Calculated properties

r²SCANh gives Cs2NbOBr5 (space group I4mm) a net magnetization of 0.00 μB/atom.
evGW0 from PBE predicts that BiTeBr (space group P3m1) has a lowest direct quasiparticle bandgap at the evGW₀ level of 1.95 eV. Experimentally, it has a smallest direct gap of 0.59 eV (absorption edge).
DFT (r2SCAN) predicts that Y2ZnTlBi (space group R3m) has a net magnetization of 0.00 μB/atom.
DFT (r2SCAN) gives EuYTiO5 (space group P21/m) a theoretical E_gap of 0.55 eV.
DFT (r2SCAN) predicts that LiOsO2F2 (space group P2_12_12) has a theoretical E_gap of 0.33 eV.
hybrid DFT (HSE06) predicts that Bi2S3 (space group Pnma) has a theoretical E_gap of 1.62 eV. In the lab, it shows a band gap of 1.3 eV (orthorhombic).
DFT (r2SCAN) gives Li2ZrF6 (space group P42/mnm) a V/N of 11.5 Å³ per atom. Measurements on Li2ZrF6 (P-31m) find a volume of 11.12 Å³/atom (diffraction).
DFT-PBE predicts that ZrWZn (space group Imma) has an elastic shear modulus of 69 GPa and an elastic modulus (E) of 180 GPa.
hybrid DFT (HSE06) predicts that K2AgBSe4 (space group P-1) has a theoretical minimum vertical gap between the valence and conduction bands of 2.54 eV.
G0W0 with spin-orbit coupling predicts that cesium hexabromoselenate (space group P-3m1) has a theoretical E_gap of 3.38 eV.
r²SCAN+U gives TlCuNiF6 (space group F-43m) a heat of formation of -1.95 eV per atom.
r²SCAN+U gives CaNiO3 (space group C2/c) (nonmagnetic calculation) a heat of formation of -1.81 eV per atom.
DFT (r2SCAN) gives K2CoO3 (space group Cmcm) a net magnetization of 0.00 μB/atom.
r²SCANh predicts that CsLuO2 (space group R-3m) has a theoretical minimum vertical gap between the valence and conduction bands of 3.89 eV and a mass per unit volume of 8.01 g/cm3. Experiment gives CsLuO2 (phase not stated) a density of 7.8 g/cm³.
DFT (r2SCAN) gives LaCoOs3B4 (space group P2) a heat of formation of -0.44 eV per atom.
DFT (r2SCAN) predicts that Lu2MgB4O10 (space group P2_1/c) has a V/N of 8.8 Å³ per atom.
DFT (r2SCAN) gives LuC (space group Pm-3m) a heat of formation of 0.84 eV per atom.
DD-r²SCANH with spin-orbit coupling gives Tl2ZnBr4 (space group Ibam) a theoretical E_gap of 4.40 eV.
DFT (r2SCAN) predicts that LaAl2Ge2 (space group I4/mmm) has a heat of formation of -0.45 eV per atom.
DFT (r2SCAN) predicts that WRePt2 (space group Cmcm) has a mass per unit volume of 21.03 g/cm3, an E_compound − E_competing phases of 101 meV/atom, a cohesive energy per atom of 6.92 eV per atom and a density of states at the Fermi level of 0.59 per eV per atom.
r²SCAN+U predicts that LiMnVCl6 (space group Pnn2) has a net magnetization of 0.00 μB/atom.
PBE+U predicts that Cr4O5(OH)3 (space group Pm) has a mass per unit volume of 4.46 g/cm3 and a density of states at the Fermi level of 0.08 per eV per atom.
DD-RSH-CAM gives Sc2Cl3 (space group C2/m) a theoretical E_gap of 1.40 eV.
r²SCAN+rVV10 gives Li4Ca3V2N6 (space group C2/m) a net magnetization of 0.00 μB/atom.
DFT (r2SCAN) gives CaUAs2 (space group R-3m) a V/N of 26.2 Å³ per atom.
DFT (r2SCAN) gives Li3SCl (space group R3m) a net magnetization of 0.00 μB/atom.
DFT (r2SCAN) gives L12 LaPb3 (space group Pm-3m) a heat of formation of -0.55 eV per atom. Experimentally, it has a formation enthalpy of -229.3 kJ/mol (300 K, direct isoperibol calorimetry).
r²SCAN+U gives Na2MoO3(SeO3) (space group P2_13) a net magnetization of 0.00 μB/atom.
hybrid DFT (HSE06) predicts that sodium holmium fluoride (space group P3) (remark: 4f moments left out) has a net magnetization of 0.00 μB/atom.
DFT (r2SCAN) gives Sc2InGa (space group Fm-3m) a mass per unit volume of 5.54 g/cm3, an E_compound − E_competing phases of 86 meV/atom, a cohesive energy per atom of 3.86 eV per atom and a density of states at the Fermi level of 0.49 per eV per atom.
r²SCAN+U predicts that FeSiO4 (space group I-4) has a maximum local magnetic moment of 3.17 Bohr magnetons, a saturation magnetisation μ_0M_s of 0.00 T and a min(E_non-FM) − EFM of -8 meV per magnetic atom.
DFT (r2SCAN) gives CsRbMgPb (space group P4/nmm) (no spin) a heat of formation of -0.18 eV per atom.